First-principles data

SrNiPdAlSi (Pma2, #28)
functional: DFT-HSE06
theoretical E_gap: 0.00 eV

V2CrCo9 (P4/mmm, #123)
functional: DFT-PBEsol
K0: 284 GPa

CoRhAl (F-43m, #216), lattice fixed to that of CoCuAl
functional: PBEsol+DMFT
theoretical E_gap: 0.00 eV

chalcopyrite silver gallium selenide, under +1.12% shear between [001] and [110]
functional: DFT-HSE06
theoretical direct band gap: 1.455 eV
median energy of optical transitions: 5.869 eV
energy difference ΔE with respect to the unstrained lattice: 0.250 meV/atom
σ_shear: 0.276 GPa
observed: unstrained AgGaSe2 (I-42d): band gap 1.8 eV (powder, optical band gap)

AlGa4NP4 (R3m, #160), (0001) in-plane biaxial strain of -4.5%
functional: DFT-r2SCAN
energy difference ΔE with respect to the unstrained lattice: 55.71 meV/atom
⟨σ∥⟩ (tension positive): -11.64 GPa

SrCuO2 (Cmmm)
functional: DFT-PBEsol
cell volume per atom: 13.9 Å³ per atom

Bi2O2S (Pnnm)
functional: DFT-r2SCAN
cell volume per atom: 18.1 Å³ per atom

alpha-lead dioxide (Pbcn, #60), uniaxially strained by -2.4% along [100], zero transverse strain
functional: DFT-r2SCAN
average nearest-neighbour interatomic distance: 2.123 Å
shortest Pb nearest-neighbour distance: 2.123 Å
longest Pb–neighbour distance in the first coordination sphere: 2.221 Å